Computed values

the RPA on a second structure type (on r²SCAN's orbitals) predicts that half-Heusler ScPdBi in F-43m has a ΔE_RPA (ZrBeSi-type phase − this phase) of 259 meV/atom and an absolute RPA energy difference relative to the ZrBeSi-type structure of 259 meV/atom.
r²SCAN gives tetragonal RhB (rhodium monoboride) in I4_1md a rigidity modulus of 78 GPa and a Young's modulus of elasticity of 214 GPa.
r²SCAN+rVV10 predicts that MgV2Se4 in C2/m has a volume per atom of 20.5 Å³ per atom.
r²SCAN+rVV10 gives Sc2WTe5 in P-1 a signed distance to the hull of all other phases (positive above) of 31 meV/atom and an atomization energy per atom of 4.58 eV/atom.
r²SCAN+U predicts that orthorhombic CrSbO3 in Pnma has an E_form of -1.74 eV/atom.
r²SCAN gives NiAl2ZrN4 in C2/m a net magnetic moment μ of 0.00 μ_B/atom.
r²SCAN gives rhombohedral CoGaGe in R-3m a net magnetic moment μ of 0.00 μ_B/atom.
PBEsol+DMFT at 600 K with a fixed double counting gives Nb2B in I4/mcm a magnetic-ion contribution to the states at the poorer edge of the DMFT gap (0 if there is no gap or a wide band sets it) of 0.00 %.
r²SCAN gives tongbaite (trichromium dicarbide) an E_form of 0.00 eV/atom. Measurements on Cr3C2 (Pnma) find a formation enthalpy of -87.8 kJ/mol, or -0.182 eV/atom (orthorhombic, 298 K).
r²SCAN gives tetragonal SmMn2Ge2 in I4/mmm (remark: 4f moments left out) a net magnetic moment μ of 0.00 μ_B/atom. In experiments on it, the net moment is 0.74 μB/atom (roughly, at 2 K, by vibrating-sample magnetometry, on a single crystal).
r²SCAN predicts that tetragonal Mo3Ge2 in P4/mbm has a volume per atom of 15.2 Å³ per atom.
r²SCAN predicts that SrLa2ZnO5 in P4/ncc has a net magnetic moment μ of 0.00 μ_B/atom.